Benchmark for K2UO2(C2O4)(SO4)·3H2O (P-1)

### Volume
| source | value | notes |
|---|---|---|
| expt. | 12.84 Å³/atom | diffraction |
| r2SCAN+U | 12.84 Å³/atom | calculated |